crystal, symmetry, case, experiment, method, remark, result
zincblende GaN, -, -, "GaN (wurtzite, P63mc): hole mass = 0.8 m_e (approximate)", r2SCAN, -, direction-averaged hole mass m_h (harmonic mean) 0.377 m₀
MgSiO3 post-perovskite, Cmcm, -, "MgSiO3 (enstatite, Pbca): band gap = 8.8 eV (300 K, normal-incidence specular reflectance)", SCAN, -, calculated min. direct gap 6.028 eV
YLuAl2O6, P-3m1, +1% strain applied along the [1-100] axis, -, TASK, -, conduction-band effective mass 0.43 m₀
In8Pb3, C2/m, -, -, optB88-vdW, "doubtful: the k-mesh, or the interpolation on it, may be too coarse", average DOS within approximately ±0.4 eV of the Fermi level 0.431 states/eV per atom
Ti10ON, P-1, +1% strain applied along the [001] axis, -, r2SCAN, -, cell parameter a 5.092 Å; b-axis lattice constant 5.572 Å; lattice parameter c 7.651 Å; crystal density 4.689 g/cm^3; mean distance to the closest neighbouring atom 2.068 Å; shortest center-to-vertex distance in the Ti coordination polyhedron 2.058 Å
WMnFeGa, P-43m, -, -, MACE-MPA-0 (machine-learned potential), -, K_0 171 GPa
TiRuCu, I4mm, -, -, AM05, -, average DOS within approximately ±0.2 eV of the Fermi level 0.899 states/eV per atom; average Fermi velocity 2.361 10⁵ m/s
HfPb, Cmcm, -, -, r2SCAN, -, average volume per atom 23 A^3/atom
FeNiF6, R-3, with the lattice vectors of FePdF6, -, MVS, "doubtful: the cells may be in different spin or electronic states, so their differences needn't come from the stated change", net magnetic moment μ 0.7 μB per atom
NiZnC4N4, P4_2/mcm, at 9 gigapascals, -, ωB97X, -, calculated min. direct gap 9.881 eV
C4O6, P21/c, -, -, MGGAC, -, conduction-band effective mass 0.76 m₀
Ag2ZnSiSTe3, Cm, -, -, PET-MAD-S 1.6 (machine-learned potential), -, K_0 48 GPa
Na3Mn2BiO6, C2, +2.25% equibiaxial strain in (001), -, WC, -, conduction-band effective mass 1.49 m₀
TiZr3Rh4, Pmmm, -, -, PET-OMat-S (machine-learned potential), -, formation energy from the elements -0.7 eV per atom
Nb4B2GeSe, P-6m2, -, -, PBEsol, -, formation energy from the elements -0.7 eV per atom
C2N2S3, Pnma, -, -, r2SCAN+D3(BJ), -, calculated min. direct gap 2.826 eV
ScSbGa2O6, R3, -, -, HSE06, -, calculated bandgap energy 3.7 eV
Sr3Ga2Se6, I4/mmm, -, -, vdW-DF, -, formation energy from the elements -1.4 eV per atom
WTe2, P-6m2, -, "WTe2 (6-layer polytype, Pmn21): band gap = 0.03 eV (film, doped, 2 layers, 10 K, ARPES)", r2SCAN, -, calculated bandgap energy 1.1 eV
Ge2TeS3, C2, +1% strain applied along the [010] axis, -, HSEsol, -, calculated min. direct gap 2.704 eV; median ħω of optical transitions 5.966 eV
CoPd2, I4/mmm, -, -, r2SCAN, -, average volume per atom 14 A^3/atom
PbTiO3, R3c, -, -, r2SCAN, -, median ħω of optical transitions 6.169 eV
Pr2Ti2O5S2, I4/mmm, -, -, HSE06, -, maximum local spin moment 1.899 μB
CdSnO2, Pmm2, -, -, SCAN+rVV10, -, calculated bandgap energy 0.7 eV